Crystal; Space group; Case; Functional; Remark; Result; measured
Hg₂SnSe₄; I4̄; -; an optimally tuned hybrid (PBE-based); -; "tuned share of exact exchange at short range 25.6 %; spread of the Wannier function that it's tuned on 3.78 Å²"; -
Ba₈LuCr₇F₄₀; P1; -; r²SCAN+U; the magnetic order is undecided; magnetic moment 0.16 μB per atom; -
Na2IrO3; C2/m; (131) surface; DFT-r2SCAN; -; surface energy 0.95 J/m²; -
Ce2Rh3Bi5; Cmc21; -; DFT-r2SCAN; -; formation energy -0.55 eV per atom; -
SmFe2Co2B; Cmm2; -; DFT-r2SCAN; -; formation energy -0.19 eV per atom; -
Na₂Pb₂S₃; C2/m; (111̄) surface; r²SCAN+rVV10; -; surface energy 0.38 J/m²; -
Sm₃NS₃; Pnma; Pᵢ; the study of a defect in HSE06 (in r²SCAN's lattice); 4f levels left out; "defect's donor level by HSE06, below the conduction-band bottom 0.62 eV; defect's acceptor level by HSE06, above the valence-band top 1.56 eV; defect's deepest level by HSE06, from the nearer band edge 0.62 eV"; -
orthorhombic caustic soda; -; -; r²SCAN+rVV10; -; "density 2.17 g/cm³; energy above competing phases 12 meV/atom; cohesive energy 3.56 eV/atom"; density = 2.03 g/cm³, cohesive energy = 999.75 kJ/mol (enthalpy of atomisation at 298.15 K)
La₃Si₆N₁₁; P4bm; -; DFT-HSE06; -; computed band gap 4.28 eV; -
wurtzite beryllia; P6₃mc; -; evGW0 from r²SCAN; -; least direct gap by evGW0 11.51 eV; band gap = 10.63 eV (wurtzite, 77 K, direct)
orthorhombic magnesium tin nitride; -; -; DFT-r2SCAN; -; volume 13.9 Å³ per atom; -
Cr₃Ir₇; C2/m; -; DFT-r2SCAN; -; "density 18.07 g/cm³; energy above competing phases 9 meV/atom; cohesive energy 6.27 eV/atom; states at Fermi level 0.64 per eV per atom"; -
glaserite-type K₃TmV₂O₈; -; -; r²SCAN+rVV10; -; volume 15.6 Å³ per atom; volume = 16.29 Å³/atom (293 K, diffraction)
Ca₂ZnP₂; Cmc2₁; (130) surface; r²SCAN+rVV10; -; ionization energy 3.57 eV; -
skutterudite rhodium triarsenide; -; -; DFT-r2SCAN; -; volume 19.2 Å³ per atom; volume = 18.86 Å³/atom (diffraction)
CuZn₃InS₅; C222₁; -; DFT-HSE06; -; "computed least direct gap 2.01 eV; computed band gap with spin-orbit coupling 2.01 eV; density 4.31 g/cm³; energy above competing phases 3 meV/atom"; -
Zr₁₀In₃Sn₃; P6̄2m; -; r²SCAN+rVV10; -; bulk modulus 110 GPa; -
Na₄CrO₅; I4; -; r²SCAN+U; -; "density 3.13 g/cm³; energy above competing phases 40 meV/atom"; -
zircon-type yttrium orthoarsenate; -; Sᵢ; DFT-r2SCAN; with the framework broken; binding energy of one added S atom -3.76 eV; -
HgZn2Se3; Imm2; (010) surface; DFT-r2SCAN; -; surface energy 0.31 J/m²; -
TmNi₄As₂; P4₂/mnm; -; DFT-r2SCAN; -; volume 13.6 Å³ per atom; -
Y₂MoO₆; C2/c; Nb_Y; the study of a defect in HSE06 (with r²SCAN's lattice and size correction); -; defect's deepest level by HSE06, from the nearer band edge 0.83 eV; -
K₄Au₇Ge₂; R3̄m; -; DFT-r2SCAN; -; "shear modulus 13 GPa; Young's modulus 36 GPa"; -
Zr2Tc3Si4; P21/c; -; r²SCAN, harmonic; -; "lowest optical phonon at Γ (negative if imaginary) by r2SCAN -90 cm⁻¹; highest phonon at Γ without the LO shift by r2SCAN 433 cm⁻¹; lowest phonon among the waves that double the cell (negative if imaginary) by r2SCAN -96 cm⁻¹; most imaginary phonon (negative, or 0 if there is none) by r2SCAN -96 cm⁻¹; top of the phonon spectrum by r2SCAN 433 cm⁻¹"; -